| compound | space group | theory | volume [Å³/atom] | measured |
|---|---|---|---|---|
| Gd2Sn2O7 | Fd-3m | DFT (r2SCAN) | 13.1 | - |
| GdH2 | Fm-3m | DFT (r2SCAN) | 12.3 | volume 12.43 Å³/atom (diffraction) |